Simulation summary

r²SCAN predicts that W2B (tungsten hemiboride) (#140) has a bulk modulus of 348 GPa.
r2SCAN+rVV10 gives CuSn2As3 (#119) a shear modulus of 27 GPa and a Young's modulus of 70 GPa.
DD-r2SCANH with spin-orbit coupling predicts that ordered Sn0.5Ge0.5I2 (#10) has a calculated band gap of 2.6 eV.
HSE predicts that MgAl2GeO6 (#146) has a calculated least direct gap of 6.44 eV.
r2SCAN+rVV10 gives LaGaSb2 (C2221) a volume of 28 Å³ per atom.
r²SCAN predicts that a neutral O vacancy in Rb2Ir3O8 (C2/m) (O-rich) has a formation energy of 2.7 eV.
GGA-PBEsol predicts that the (110) face of ScWC (#74) has a work function of 3.8 eV.
r²SCAN predicts that Zr3Ni6Si2 (Im-3m) has a formation energy of -0.7 eV per atom.
r²SCAN gives the (001) face of BaLa3Sc2Mg2Ge4H3 (#129) a work function of 1.8 eV.
r2SCAN+rVV10 predicts that K3LaF6 (#206) has a net magnetic moment of 0.0 μB per atom.
r²SCAN gives Gd8AgGa7O24 (#11) a shear modulus of 76 GPa and a Young's modulus of 200 GPa.
r2SCAN+U predicts that WSi2O6 (#15) has a bulk modulus of 115 GPa.
r²SCAN predicts that LiAlSn2F12 (#148) has a hole self-trapping energy of 1.58 eV, a depth of the self-trapped hole's level of 3.69 eV and a hole hopping barrier of 0.02 eV.
derived from HSE06, and from the study of doping limits (r2SCAN+rVV10, against HSE06's band edges) gives MgSiSe3 (Cmc21) a span between the two doping limits of 1.97 eV.
r²SCAN predicts that SrLaCuO4 (I4mm) has a formation energy of -2.5 eV per atom.
r²SCAN gives the (112) surface of MnGaGe (P4/nmm) a surface energy of 1.1 J/m².
r2SCAN+rVV10 gives Ba3AlO3NH2 (#42) a calculated band gap of 3.6 eV.
HSE predicts that YMgPO2N2 (#62) has a calculated band gap of 4.5 eV.
r2SCAN+rVV10 gives chalcopyrite In0.5Ga0.5As a bulk modulus of 67 GPa.
r2SCAN+rVV10 predicts that the (001) face of MgCl2·2H2O (#12) has a surface energy of 0.5 J/m².
r²SCAN predicts that Ta2O5 (Pmmn) has a density of 7.59 g/cm³, an energy above competing phases of 13 meV/atom and a cohesive energy of 7.34 eV/atom. As measured, Ta2O5 (rhombic) has a density of 8.2 g/cm³ and a cohesive energy of 7.1745 eV per atom (0 K).
r²SCAN predicts that Zr2CN (#227) has a formation energy of -1.5 eV per atom.
HSE gives CuAlGeSiP4 (#7) a calculated least direct gap of 1.76 eV and a calculated band gap with spin-orbit coupling of 1.32 eV.
r²SCAN predicts that Sc4Ti3WN8 (#59) has a bulk modulus of 268 GPa.
HSE predicts that Dy2O3 (dysprosium(III) oxide) (#167) (remark: 4f levels left out) has a calculated least direct gap of 6.01 eV. Experimentally, Dy2O3 (Ia-3) has a band gap of 4.9 eV (optical edge).
r2SCAN+rVV10 predicts that Pd2Cd3 (P2/m) has a shear modulus of 29 GPa and a Young's modulus of 80 GPa.
r2SCAN+rVV10 gives ε-bismuth trioxide (#56) a shear modulus of 29 GPa and a Young's modulus of 69 GPa. In the lab, Bi2O3 (β (tetragonal)) shows a Young's modulus of 90 GPa (490 nm film on fused quartz, (021) oriented, nanoindentation).
r²SCAN gives the (211) face of Ir4Zn3Ga (#229) a work function of 4.9 eV.
r²SCAN gives PtGe3O8 (#3) a shear modulus of 139 GPa and a Young's modulus of 353 GPa.
the study of adsorption in HSE06+D4 (starting from r2SCAN's structures) gives the (210) face of FeB-type hafnium monosilicide (#62) an adsorption energy of H by HSE06+D4 of -0.26 eV, an adsorption energy of OH by HSE06+D4 of -1.19 eV and an adsorption energy of H less that of OH by HSE06+D4 of 0.94 eV.
r2SCAN+rVV10 predicts that the (100) surface of LiLa4Te5 (I4) has a surface energy of 0.7 J/m².
r2SCAN+rVV10 gives GaAlS3 (R3m) a formation energy of -1.0 eV per atom.